With r2SCAN, we obtain for Fe₂GaSi [No. 123] (remark: doubtful) a spin polarization P close to the Fermi level of -17.78 %.

As measured, WO3 (P21/c) has a = 7.297, b = 7.528, c = 7.68 Å (monoclinic, powder, P21/n setting, XRD Rietveld refinement, on the paper's own axes). Calculations on gamma-tungstia with PBEsol yield a length of lattice vector a of 7.633 Å, a b-axis lattice constant of 7.511 Å, a c-axis length of 10.78 Å and an angle between the a and c axes of the conventional cell of 134.8 deg.

With PBEsol, we obtain for the (0 1 0) facet of Au₂Cu [No. 62] (4.0 Å thin film) (remark: doubtful) an electronic density of states near the Fermi level (within about 0.2 eV) of 0.310 states/eV per atom.

Calculations on a neutral Y vacancy (14-fold site) in Y5Ag2In [I4/mcm] (32-atom cell, from the pure elements) with HSE06 (remark: doubtful: it includes the strain energy of another functional's geometry) yield a formation energy E_f of 1.62 eV.

With PBEsol, we obtain for a neutral As interstitial in ZnMnAsO [P4mm] (32-atom cell) a spin polarization P close to the Fermi level of 8.10 %, a total spin magnetic moment of the cell of 1.087 μB and a largest local spin magnetic moment μ_spin of 3.579 μB.

Calculations on the (0 1 0) facet of Zr₃C₂O [No. 12] (14.7 Å thin film) with PBEsol yield a surface formation energy of 2.42 J/m2.

With LDA, we obtain for ordered Ti₂TaMo₀.₅W₀.₅Al₈ [No. 6] (remark: doubtful: the cells may differ in a second way, such as a distortion that only some of them made, so their differences needn't come from the stated change) an electronic density of states near the Fermi level (within about 0.4 eV) of 0.528 states/eV per atom.

With PBEsol, we obtain for Ca₂Ti₂SnO₈ [No. 12] an average volume per atom of 12.8 Å³/atom.